Computed values

compound	symmetry	system	experiment	method	theoretical band gap [eV]
LaAuAl₃	I4mm	P = 3 GPa	LaAuAl3 (I4mm) at ambient pressure: band gap = 0 eV (a metal, no gap)	PW91	0.00
Ti₂NiSn	Ama2	-	-	GGA-PBE	0.00
SbNiO₃	R3	-	-	HSEsol	2.54
V₂WC₃	I4/mmm	using the Ta₂WC₃ cell parameters	-	AM05	0.00
CdZn3Se4	P3m1	-	CdZn3Se4 (alloy, F-43m): band gap = 2.46 eV (film, 15 K, photoluminescence)	GGA-PBE	0.78
ordered Mg₀.₂₅Zn₀.₇₅O	P3m1	biaxial ε_∥ = -1.5%, (101̄0) plane	Mg0.25Zn0.75O (alloy, wurtzite, P63mc): band gap = 3.8 eV (film, 300 K, optical absorption)	GGA-PBE	1.09
CsRbSr2I6	P4/mmm	at 4 GPa	-	PBE+D3(BJ)	3.72
NaCuSnN₂	P4̄m2	using the NaCuTiN₂ cell parameters	-	r²SCAN	0.00
In₄GaAs₂Sb₃	R3m	(001) plane strained biaxially by +3%, remaining dimensions unchanged	-	DFT-LDA	0.00
LaPbAlTiO₆	F4̄3m	-	-	HSE	3.82
ScSbSeTe2	P21/m	-3% biaxial strain in the (001) plane	-	TASK	1.33
VGa2	P6222	-	-	optB86b-vdW	0.00
2H-WSe₂	-	biaxial ε_∥ = +4.5%, (0001) plane	unstrained WSe2 (2H, P63/mmc): band gap = 1.3 eV (time-resolved ARPES)	PBE+D3(BJ)	0.58
Cd₃Hg₂S₃Se₂	R3m	(0001) plane strained biaxially by -1.5%, remaining dimensions unchanged	-	HSE06+D3(BJ)	0.66
L12 NiAu₃	-	-	-	WC	0.00
Ta₂O₅	Cm	+3% shear deformation between [010] and [001]	unstrained Ta2O5 (phase not stated): band gap = 4.2 eV (300 K)	GGA-PBEsol	3.05
ordered Ge₀.₅Si₀.₅O₂	P2₁	biaxial ε_∥ = -1%, (001) plane	-	rVV10	3.97
10H-ZnS	P6₃mc	-	ZnS (β (cubic)): band gap = 3.6 eV (direct)	PBE0@PBE	4.07
In₄AlP₂Sb₃	Imm2	-	-	r²SCAN	0.35
CdAl2GeO6	R3	-	-	GGA-PBE	2.51
4H-SiC	P6₃mc	P = 9 GPa	SiC (4H, P63mc) at ambient pressure: band gap = 3.26 eV (300 K)	GW (G0W0@PBE)	3.15
CuGaO₂	Cmc2₁	P = 7.5 GPa	CuGaO2 (Pna21) at ambient pressure: band gap = 1.47 eV (powder, diffuse reflectance absorption edge)	GGA-PBEsol	0.00
cubic spinel ZnGa₂O₄	-	+3% uniaxial deformation along [111]	-	HSE06@PBE	4.09
NiBi	P6₃/mmc	using the NiSb cell parameters	unstrained NiBi (B8_1, P63/mmc): band gap = 0 eV (a metal, no gap)	DFT-LDA	0.00